We ran PBEsol on ceria (CeO2) (Fm-3m) and found that its V/N is 13.1 A^3/atom. Experiment gives it a volume of 13.18 Å³/atom (298 K, diffraction).
We ran LDA on SeTe (C2/m) (+2% biaxial strain in the (001) plane) (remark: doubtful: it relaxed to a cell whose proportions differ from the given one's by over 8%) and found that its V/N is 28.9 A^3/atom.
We ran r²SCAN+D3(BJ) on C12H4F4Cl2Se2 (P-1) (-0.5% uniaxial strain along [010]) and found that its V/N is 13.3 A^3/atom.
When BaCa3Rh6Cu2 (R3m) (-2.4% uniaxial strain along [0001]) is calculated with PBEsol, the V/N is 17.3 A^3/atom.
When MnTe (P63/mmc) (+2% biaxial strain in the (0001) plane) is calculated with PBEsol, the V/N is 22.0 A^3/atom. Experiment gives unstrained MnTe (P63/mmc) a volume of 24.89 Å³/atom (diffraction).
We ran PBEsol on PtRh3Al (Imm2) and found that its V/N is 13.8 A^3/atom.
When Li2SiO3 (lithium metasilicate) (Cmc21) (+2.4% uniaxial strain along [010]) is calculated with AM05, the V/N is 10.2 A^3/atom. In experiments on unstrained Li2SiO3 (Cmc21), the volume is 9.83 Å³/atom (298 K, diffraction).
We ran r²SCAN on MoOs3 (Pmmn) (+1.5% biaxial strain in the (100) plane) and found that its V/N is 14.7 A^3/atom.
We ran HSE06 on MoSn2 (Fddd) and found that its V/N is 20.5 A^3/atom.
We ran PBEsol on Nb6AlGa (Pm-3) and found that its V/N is 16.9 A^3/atom.
We ran optB86b-vdW on CO2 (carbon dioxide) (Cmce) (at 0.5 GPa) and found that its V/N is 13.5 A^3/atom. Experimentally, CO2 (Pa-3) at ambient pressure has a volume of 14.82 Å³/atom (150 K, diffraction).
When Hf2ZrSn2Se10 (P-3m1) is calculated with r²SCAN+D3(BJ), the V/N is 25.7 A^3/atom.